DFT results

Ruddlesden-Popper Ba2ZrO4 in I4/mmm, +1.5% shear strain between [001] and [100] by HSE06 hybrid DFT => theoretical lowest direct band-gap energy E_dir 4.816 eV, strain energy 0.570 meV per atom, shear component of the stress tensor 0.722 GPa
CsVBr6 in F-43m by HSE06 hybrid DFT => theoretical lowest direct band-gap energy E_dir 1.487 eV, median energy of optical transitions 4.031 eV
C28H16S2 in P21/c by HSE06+D3(BJ) => theoretical lowest direct band-gap energy E_dir 2.871 eV
BiSb3S2Se2Te2 in Pm by HSE06+D3 => theoretical lowest direct band-gap energy E_dir 0.736 eV
RbBiS2 in R-3m by HSE06 hybrid DFT => theoretical lowest direct band-gap energy E_dir 2.479 eV
Ca3SeO6 in R-3 by DFT (PBEsol) => theoretical lowest direct band-gap energy E_dir 3.115 eV
PbGe2Se3 in P21/m, in the PbSn2Se3 lattice by r2SCAN meta-GGA => theoretical lowest direct band-gap energy E_dir 0.435 eV
KGaSe2 in I-42d, in the KInSe2 lattice by DFT (PBEsol) => theoretical lowest direct band-gap energy E_dir 1.521 eV
Cd3BiCl3 in Pm by optB88-vdW (remark: doubtful: the cells may differ in a second way, such as a distortion that only some of them made, so their differences needn't come from the stated change) => theoretical lowest direct band-gap energy E_dir 0.468 eV
rubidium tetrathioarsenate in I-43m by AM05 => theoretical lowest direct band-gap energy E_dir 2.249 eV
ZnTiO3 in Pnma by DD-r2SCANH => theoretical lowest direct band-gap energy E_dir 4.092 eV [experiment: ZnTiO3 (R-3): band gap 3.1 eV]
UPdCu4 in F-43m by r2SCAN0 (remark: doubtful) => theoretical lowest direct band-gap energy E_dir 1.356 eV
C6H3I2NSe3 in P-1 by HSE06+D3 => theoretical lowest direct band-gap energy E_dir 1.015 eV
K2Zn2STeSe in Cm, in the K2Cd2STeSe lattice by DFT (PBEsol) => theoretical lowest direct band-gap energy E_dir 1.403 eV
Mg2Ga2O2Se3 in P-3m1 by optPBE-vdW (remark: doubtful: the gap is so narrow that the bands may be crossed or inverted) => theoretical lowest direct band-gap energy E_dir 0.073 eV
alpha-nitrogen in Pa-3, under uniaxial strain of -3.6% in the [110] direction by DD-RSH-CAM => theoretical lowest direct band-gap energy E_dir 14.99 eV [experiment: N2 (Pa-3): optical gap 8.5 eV (film, 6 K, VUV absorption)]
chalcopyrite silver gallium sulfide, +1.6% biaxial strain parallel to (110) by RS-DDH => theoretical lowest direct band-gap energy E_dir 2.112 eV [experiment: unstrained AgGaS2 (chalcopyrite, I-42d): band gap 2.76 eV]
Ca2Ga2O5 in Ima2, under uniaxial strain of -1.2% in the [010] direction by HSEsol => theoretical lowest direct band-gap energy E_dir 3.925 eV, median energy of optical transitions 10.82 eV
ferroelectric lithium niobate, sheared by +6.75% between the [0001] and [11-20] axes by DD-r2SCANH => theoretical lowest direct band-gap energy E_dir 5.620 eV [experiment: unstrained LiNbO3 (R3c): smallest direct gap 4.12 eV (optical absorption)]
In2Al3PAs4 in Imm2 by HSE03 => theoretical lowest direct band-gap energy E_dir 1.692 eV
C3H12InN in R3m by M06 => theoretical lowest direct band-gap energy E_dir 6.663 eV
K2I3BrF2 in I4mm by r2SCAN+D3(BJ) => theoretical lowest direct band-gap energy E_dir 1.257 eV
α-molybdenum trioxide, +1.6% biaxial (100) strain at constant perpendicular cell length by vdW-DF-C09 => theoretical lowest direct band-gap energy E_dir 2.866 eV [experiment: MoO3 (orthorhombic alpha-MoO3, Pnma): smallest direct gap 3.2 eV (nanostructure, diffuse reflectance spectroscopy)]
BaAl2Zr2O8 in P-3 by evGW0@PBEsol => theoretical lowest direct band-gap energy E_dir 6.573 eV